Simulation summary

[SevenNet-l3i5 (machine-learned potential)] ZrVP in Pnma, #62: atomic volume = 15.4 A^3/atom; vs measured: volume 15.39 Å³/atom (diffraction)